Simulation summary

| formula | space group | system | lab value | functional | remark | top zone-centre optical mode [cm-1] |
|---|---|---|---|---|---|---|
| V-Fe compound VFe3 | Pm-3n, #223 | - | - | PET-OMat-S (machine-learned potential) | without LO-TO splitting | 348 |
| LiRhS2 | R-3m | - | - | PET-OMat-S (machine-learned potential) | without LO-TO splitting | 322 |
| Ge1 Hf3 Si2 V3 | P-62m, #189 | - | - | PET-OMat-S (machine-learned potential) | without LO-TO splitting | 369 |
| Nb2Mn | I4/mmm | - | - | HSE06 | without LO-TO splitting | 287 |
| V-Ni-Ga compound VNiGa | P6_3/mmc, #194 | - | - | PET-OMat-S (machine-learned potential) | without LO-TO splitting | 269 |
| yttrium manganese platinum silicide Y2MnPt3Si4 | P-4m2, #115 | - | - | SevenNet-0 (machine-learned potential) | without LO-TO splitting | 354 |
| Fe-Pt compound Fe5Pt3 | I4/mmm, #139 | - | - | HSE06 | doubtful: the run may have ended in a false, metastable or unconverged electronic or spin state; without LO-TO splitting | 252 |
| Li3 O4 P1 | I-42m, #121 | - | Li3 O4 P1 (Pnma): highest zone-centre phonon 1153 cm⁻¹ (powder, infrared absorption) | PET-OMat-S (machine-learned potential) | without LO-TO splitting | 964 |
| strontium magnesium tin germanide Sr4Mg4SnGe3 | Pm, #6 | - | - | PET-OMAD-S (machine-learned potential) | without LO-TO splitting | 242 |
| Au4Ag4Ge | I4/mmm | - | - | MACE-MPA-0 (machine-learned potential) | without LO-TO splitting | 129 |
| C11H15CuCl2N2O2 | P1 | at 1 GPa | - | r2SCAN+D3(BJ) | without LO-TO splitting | 3539 |
| Ca-Pd-Au compound Ca5PdAu4 | P4/mmm, #123 | - | - | PBEsol | without LO-TO splitting | 227 |
| Al2 Co2 Ir1 Mn2 Pt1 | Imma, #74 | - | - | SevenNet-l3i5 (machine-learned potential) | without LO-TO splitting | 338 |
| hafnium tantalum zirconium germanide HfTaZr2Ge2 | P4mm, #99 | - | - | PBEsol | without LO-TO splitting | 275 |
| C3 Hg1 Mg2 N6 | C2/m, #12 | - | - | PET-OMAD-S (machine-learned potential) | without LO-TO splitting | 2058 |
| Li2PdS2 | Cmc21 | - | - | PBEsol | doubtful; without LO-TO splitting | 346 |
| Ag2Sn3 | P63/mmc | - | - | PBEsol | without LO-TO splitting | 154 |
| calcium bismuth sulfide CaBi2S4 | R-3m, #166 | - | - | PET-MAD-S 1.6+D3(BJ) (machine-learned potential) | without LO-TO splitting | 284 |
| Ca-Ir-Ni compound CaIrNi | Imma, #74 | - | - | PET-OMat-S (machine-learned potential) | without LO-TO splitting | 245 |
| LiTaF6 | P42/mcm | - | - | r2SCAN | without LO-TO splitting | 691 |
| Rh-Co-Ni compound RhCo2Ni | Pmm2, #25 | - | - | PBEsol | without LO-TO splitting | 289 |
| Cu1 Lu3 Se7 Si1 | P6_3, #173 | - | - | PET-MAD-S 1.6+D3(BJ) (machine-learned potential) | without LO-TO splitting | 445 |
| CoPtNi2Al4 | P4mm | - | - | PBEsol | without LO-TO splitting | 386 |
| As5 Ga6 In1 P2 | Imm2, #44 | - | - | PET-MAD-S 1.6 (machine-learned potential) | without LO-TO splitting | 354 |
| Ni-Ag-Al compound NiAgAl5 | R3m, #160 | - | - | PET-OMat-S (machine-learned potential) | without LO-TO splitting | 338 |
| Ag1 Ga1 S2 Se2 Zn2 | Cm, #8 | - | - | SevenNet-0+D3(BJ) (machine-learned potential) | without LO-TO splitting | 339 |
| barium strontium scandium oxide BaSrSc4O8 | P-31m, #162 | - | - | rigid-ion Morse (force field) | without LO-TO splitting | 920 |
| calcium bismuth tantalum oxide Ca2BiTaO6 | Fm-3m, #225 | - | - | MACE-MPA-0 (machine-learned potential) | without LO-TO splitting | 820 |
| ScCu4Cd | F-43m | - | - | PBEsol | without LO-TO splitting | 315 |
| Al1 As1 Se1 Zn1 | R3m, #160 | - | - | PET-OMat-S (machine-learned potential) | without LO-TO splitting | 353 |
| C6H9InF3NO | P2_1/c, #14 | - | - | rVV10 | without LO-TO splitting | 3449 |
| Co2Ni3 | I4/mmm | - | - | PET-OMat-S (machine-learned potential) | without LO-TO splitting | 277 |